First-principles data

* LiCuAsCl (Pmmn): PBE+D4 density of states within about 0.2 eV of the Fermi energy 0.218 states/eV per atom
* rhombohedral AgAl (R-3m), -3% strain along [1-100], no Poisson relaxation: PW91 density of states within about 0.2 eV of the Fermi energy 0.324 states/eV per atom
* MgCdZn4O6 (P2/m), -0.8% biaxial strain in the (001) plane: mBJ (remark: doubtful) directionally averaged hole effective mass (harmonic mean) 0.879 m0
* trigonal WMo3S3Se5 (P3m1), shear strain of +1.5% between the [0001] and [1-100] directions: DFT (LDA) calculated E_g^dir 0.357 eV
* trigonal VSnS2Se2 (P3m1), -1% (0001) biaxial strain: PBE+D3(BJ) relative change in the (0001) interplanar spacing 0.706 %
* C, sheet: DFT-PBE lowest zone-center optical phonon frequency (negative if imaginary) 866.0 cm^-1
* tetragonal Sc3InAlN5 (I4mm), +3% (110) biaxial strain: DFT-PBEsol (remark: doubtful: the gap is so narrow that the bands may be inverted) directionally averaged hole effective mass (harmonic mean) 0.346 m0
* orthorhombic Nb3W3Zn4 (Amm2), -3.6% (010) biaxial strain: DFT-PBE a 3.308 Å, lattice constant b 9.884 Å, c 9.242 Å, density 12.00 g/cm3, nearest-neighbor distance averaged over all atoms 2.469 Å, smallest first-neighbour distance of niobium 2.493 Å
* orthorhombic KFeCl3 (Pnma): DFT-PBEsol total magnetic moment per atom 0.8 μB/atom
* hexagonal GST124 (R-3m): DFT-PBE (remark: doubtful: it includes the strain energy of another functional's geometry) E_form 0.0 eV/atom [experiment: formation enthalpy = -79.14 kJ/mol, or -0.1172 eV/atom (layered tetradymite-like, 298 K, silver-saturated, extrapolated from 455-505 K, EMF of galvanic cells)]
* CsCl-type YZn, -2% (111) biaxial strain: PET-MAD-S 1.6 (machine-learned potential) (remark: without LO-TO splitting) highest optical phonon frequency at Γ 157 cm^-1
* monoclinic In2GeSiO7 (Cm), -0.8% (100) biaxial strain: DFT-PBEsol strain energy 1.075 meV per atom, mean biaxial stress (tension positive) -1.504 GPa
* hexagonal Zr12MnCoTe4 (P-62m): SevenNet-0 (machine-learned potential) G_H 28.69 GPa, Young's modulus E in the Hill approximation 78.49 GPa, single-crystal elastic constant C11 136.3 GPa, single-crystal elastic constant C12 90.69 GPa, single-crystal elastic constant C13 76.68 GPa, single-crystal elastic constant C33 132.1 GPa
* rhombohedral Li2ClBr (R-3m), shear strain of +1.5% between the [1-100] and [0001] directions: PET-OMat-S (machine-learned potential) strain energy 0.208 meV per atom, shearing stress 0.235 GPa
* tetragonal CdGeTe2 (I4/mcm): DFT (LDA) volume per atom 27 Å³/atom
* monoclinic FeCr2S2Se2 (C2/m), +0.8% (001) biaxial strain: vdW-DF-C09 density of states within about 0.2 eV of the Fermi energy 0.548 states/eV per atom, spin polarization P close to the Fermi level 84.92 %, largest atomic spin magnetic moment 3.024 μB
* ScNbSn4 (F222), +3% biaxial strain in the (010) plane, other dimensions held: DFT-PBE density of states within about 0.2 eV of the Fermi energy 0.523 states/eV per atom, strain energy 27.49 meV per atom, mean biaxial stress (tension positive) 6.105 GPa
* rhombohedral HfWCSi (R3m), +0.8% (0001) biaxial strain: DFT (r2SCAN) a 3.270 Å, c 18.59 Å, density 11.65 g/cm3, nearest-neighbor distance averaged over all atoms 2.296 Å, smallest first-neighbour distance of tungsten 2.170 Å, longest W bond length in the first coordination shell 2.170 Å
* tetragonal KLuIrO4 (I4mm): SevenNet-l3i5 (machine-learned potential) volume per atom 13 Å³/atom
* hcp cobalt (P63/mmc): DFT (LDA) density of states within about 0.2 eV of the Fermi energy 0.823 states/eV per atom, Fermi-surface average of v_F 3.872 10⁵ m/s, spin polarization P close to the Fermi level -63.11 %, largest atomic spin magnetic moment 1.592 μB [experiment: ordered moment = 1.71 μB (powder, for Co)]
* rhombohedral NaGeI3 (R3m): DFT (r2SCAN) volume per atom 45 Å³/atom
* hexagonal CdPbPF (P-6m2): DFT (LDA) density of states within about 0.2 eV of the Fermi energy 0.281 states/eV per atom, Fermi-surface average of v_F 6.513 10⁵ m/s
* alpha-lithium gallate: DFT-PBE relative total energy (Pna21 phase taken as zero) 68.24 meV per atom
* orthorhombic TiMo (Cmmm), uniaxially strained by +3% along [001]: MACE-MPA-0 (machine-learned potential) (remark: without LO-TO splitting) highest optical phonon frequency at Γ 218 cm^-1
* W2MoO9 (Cmmm), -1.5% biaxial strain in the (010) plane: DFT-PBEsol longest O bond length in the first coordination shell 1.908 Å, relative change in the (010) interplanar spacing 0.490 %
* orthorhombic lead hafnate (Pbam): DFT (r2SCAN) conduction-band effective mass 0.35 m0
* orthorhombic Ta2AgAl (Pmmm): DFT-PBEsol (remark: doubtful) Fermi-surface average of v_F 3.727 10⁵ m/s
* Ga3B2N5 (I-4m2), +3% shear strain between [001] and [110]: DFT (r2SCAN) nearest-neighbor distance averaged over all atoms 1.743 Å, smallest first-neighbour distance of nitrogen 1.644 Å, longest N bond length in the first coordination shell 1.902 Å
* tetragonal Cu2Mn2PAs (P4mm): PET-OMat-S (machine-learned potential) single-crystal elastic constant C44 26.20 GPa, ν_H 0.322, polycrystalline longitudinal sound velocity 4.564 km s⁻¹, isotropic aggregate V_S 2.337 km s⁻¹, θ_D^el 330.9 K
* InFeO3 (R-3c): DFT-PBEsol E_form -1.4 eV/atom
* TaHfSi2 (Pmmn), on the lattice of ZrHfSi2: DFT-PBEsol nearest-neighbor distance averaged over all atoms 2.699 Å, average nearest-neighbor distance at the 12-coordinate Ta site 2.942 Å
* alpha-quartz GeO2 (P3221): DFT-PBEsol calculated E_gap 3.4 eV [experiment: band gap = 6.6 eV (hexagonal, quartz type)]